DFT results

Hf5Zr3Ti (space group P-62m) was studied in DFT (r2SCAN), where its bulk modulus equals 108 GPa.
BaFe2O4 (space group P21/c) was studied in r²SCAN+U, where its bulk modulus equals 79 GPa.
Ag3CdGa2 (space group P-62m) was studied in DFT (r2SCAN), where its bulk modulus equals 85 GPa.
Pd3USe4 (space group Pm-3n) was studied in DFT (r2SCAN), where its bulk modulus equals 95 GPa.
MgCdZnAsP (space group P3m1) was studied in r²SCAN+rVV10, where its bulk modulus equals 67 GPa.
cubic perovskite BaSiO3 was studied in DFT (r2SCAN), where its bulk modulus equals 205 GPa.
SmNiO3 (space group R-3c) was studied in DFT (r2SCAN), where its bulk modulus equals 200 GPa. In the lab, SmNiO3 (Pnma) shows a bulk modulus of 167 GPa (powder, synchrotron XRD in a diamond anvil cell).
Within DFT (r2SCAN), Pt16Sn16S15 (space group P1) is found to have a bulk modulus of 117 GPa.
Within DFT (r2SCAN), MgO2 (space group I4/mcm) is found to have a bulk modulus of 159 GPa.
LiTaCo2 (space group Fm-3m) was studied in DFT (r2SCAN), where its bulk modulus equals 142 GPa.
Ca4MgAl10C10 (space group C2/m) was studied in DFT (r2SCAN), where its bulk modulus equals 134 GPa.
Within DFT (r2SCAN), MgGaAsS (space group R3m) is found to have a bulk modulus of 64 GPa.
Ga2Ge2As (space group I41/amd) was studied in DFT (r2SCAN), where its bulk modulus equals 66 GPa.
RbGdHf2O6 (space group Cmc21) was studied in DFT (r2SCAN), where its bulk modulus equals 152 GPa.
Within DFT (r2SCAN), Na7Ca2Pd (space group Cmcm) is found to have a bulk modulus of 11 GPa.
Within DFT (r2SCAN), NiPt2Sn4 (space group R-3m) is found to have a bulk modulus of 119 GPa.